We ran DFT-PBE on a neutral Cd-on-S antisite (site 4 of 4) in CdZn5S4Se2 (space group P3m1) (36-atom cell) and found that its mean radial displacement of the defect's first coordination shell (positive outward) is 0.263 Å and its maximum host-atom displacement Δr_max is 0.430 Å.
When the (11-20) surface of HfWCN (space group P3m1) (5.9 Å film) is calculated with DFT-PBEsol, the calculated bandgap is 0.00 eV.
We ran PET-MAD-S 1.6 (machine-learned potential) on PtPdZn2 (space group Pmmm) and found that its bulk modulus B is 151 GPa.
We ran DFT-PBEsol on an ultrathin sheet of HfVS4 (space group C2/m) (1 monolayer) and found that its magnetic moment per atom is 0.17 Bohr magnetons per atom.
When Pb substituting for Zr (next to 2 C and 4 N) in Zr4CN3 (space group Pm-3m) (6.25% Pb) is calculated with optB88-vdW, the density of electronic states g(E) within roughly 0.4 eV on either side of the Fermi level is 0.308 states/eV per atom.
We ran revPBE on HfTi3N4 (space group Cmmm) and found that its average volume per atom is 10.4 Å³ per atom.
We ran PBE+D3(BJ) on BiSbS3 (space group Cm) and found that its average volume per atom is 24.3 Å³ per atom.
We ran PBE+D3(BJ) on As_S in ordered AlSe0.5S0.5 (space group P-6m2) (1 in every 18 substituted) and found that its cell length a is 3.654 Å, its cell parameter along the c axis is 15.94 Å, its doped-site bond distance d_avg, averaged over the 3 nearest neighbours is 2.415 Å and its ΔV/V (per-atom volumes) is 0.009 %.
When the (110) surface of ordered In0.5Al0.5N (space group I-42d) (4.9 Å slab) is calculated with DFT (LDA), the CBM depth below vacuum is 4.57 eV.
When BiSbTe2S (space group Cm) is calculated with PET-OMAD-S (machine-learned potential) (remark: doubtful: it includes the strain energy of another functional's geometry), the formation energy is -0.20 eV/atom.
We ran DFT-PBE on As_C in cubic diamond (C) (1 in every 54 substituted) and found that its cell length a is 3.621 Å, its doped-site bond distance d_avg, averaged over the 4 nearest neighbours is 1.786 Å and its ΔV/V (per-atom volumes) is 4.048 %.
We ran CHGNet 0.3.0 (machine-learned potential) on the (101) surface of SrCo2As2 (space group I4/mmm) (3.8 Å slab) and found that its surface energy γ is 0.83 J/m².
When the (110) surface of bcc Ta (9.3 Å slab) is calculated with DFT-r2SCAN, the surface energy γ is 2.51 J/m². Measurements on Ta (bcc, Im-3m) find a mean surface energy of 2.8 J/m².
We ran DFT-PBEsol on the (001) surface of AuGa (space group Pnma) (9.4 Å slab) and found that its calculated bandgap is 0.00 eV. As measured, bulk AuGa (Pnma) has a band gap of 0 eV (a metal, no gap).
When the (001) surface of SiSn (space group Pmma) (12.2 Å film, hydrogen-capped) is calculated with DFT-r2SCAN, the film thickness t between the outermost non-hydrogen atom centers is 10.27 Å and the minimum interatomic distance excluding H atoms is 2.443 Å.
When AlAs (space group I-4m2) (under +1.5% of biaxial strain in the (001) plane) is calculated with HSE06+D3(BJ), the calculated width of the largest electronic gap close to E_F is 2.305 eV and the calculated occupied-unoccupied gap is 2.305 eV. As measured, unstrained AlAs (F-43m) has a band gap of 2.17 eV (298 K).
We ran WC on W3TiSi2C6 (space group P31m) and found that its calculated bandgap is 0.00 eV.
We ran DFT-PBE on N substituting for C in Rb2PtC2 (space group P-3m1) (1 in 12) and found that its calculated occupied-unoccupied gap is 0.000 eV.
When Ru3IrO8 (space group P2/m) is calculated with DFT (LDA) (remark: doubtful: it includes the strain energy of another functional's geometry), the formation energy is -1.35 eV/atom.
When V_Y^{0} (3-fold site) in Y2Sc2Si3 (space group P-6m2) (calculated in a cell of 28 atoms) is calculated with DFT (LDA), the density of electronic states g(E) within roughly 0.4 eV on either side of the Fermi level is 0.616 states/eV per atom.
When an ultrathin sheet of VSnS4 (space group P2/m) (2-layer stack) is calculated with PBE+D3(BJ) (remark: doubtful: the cells may differ in a second way, such as a distortion that only some of them made, so their differences needn't come from the stated change), the cleavage energy E_cl is 0.44 J/m².
When Sn3SiGe2O12 (space group P2) is calculated with optB88-vdW (remark: doubtful: it includes the strain energy of another functional's geometry), the formation energy is -1.59 eV/atom.
When Ni2GeSi (space group Pmn21) is calculated with DFT-PBEsol (remark: without LO-TO splitting), the highest phonon wavenumber at q = 0 (without LO–TO splitting) is 396 1/cm.
When ZB GaAs is calculated with DFT-PBE, the formation energy is -0.37 eV/atom. In the lab, it shows a formation enthalpy of -17 kcal/mol, or -0.369 eV/atom (298 K).
When HfGeO4 (space group C2/c) is calculated with rSCAN, the calculated width of the largest electronic gap close to E_F is 4.927 eV and the calculated occupied-unoccupied gap is 4.927 eV.
When Al_Fe in Zr2Fe (space group I4/mcm) (1 in every 8 substituted) is calculated with DFT-r2SCAN, the cell length a is 6.321 Å, the cell parameter along the c axis is 5.692 Å, the doped-site bond distance d_avg, averaged over the 10 nearest neighbours is 2.833 Å and the ΔV/V (per-atom volumes) is 2.083 %.
We ran DFT-PBE on V_Zr^{0} in ordered Hf0.5Zr0.5O2 (space group P-4m2) (calculated in a cell of 24 atoms) and found that its net magnetic moment of the simulation cell (spin only) is 4 Bohr magnetons and its largest atomic spin magnetic moment is 0.643 Bohr magnetons.
We ran DFT-PBEsol on Cs2Pd2PtS4 (space group Fmmm) and found that its static ε_r is 9.8.
We ran rev-vdW-DF2 on H_F in silver subfluoride (Ag2F) (25% H substitution) (remark: doubtful) and found that its density of electronic states g(E) within roughly 0.4 eV on either side of the Fermi level is 0.149 states/eV per atom.
When the (0001) surface of Ti3AgS3 (space group P63/mmc) (6.7 Å film) is calculated with DFT (LDA), the mean nearest-neighbour distance is 2.344 Å, the film thickness (nucleus to nucleus) is 6.343 Å and the minimum interatomic distance is 2.236 Å.
When Se_W^{0} (site 1 of 3) in ordered W0.75Mo0.25S0.25Se1.75 (space group P3m1) (calculated in a cell of 36 atoms) is calculated with rev-vdW-DF2, the calculated occupied-unoccupied gap is 0.000 eV.
When the (100) surface of ordered Hf0.25Ti0.75 (space group Imm2) (9.0 Å slab) is calculated with DFT-PBE, the density of electronic states g(E) within roughly 0.2 eV on either side of the Fermi level is 1.074 states/eV per atom.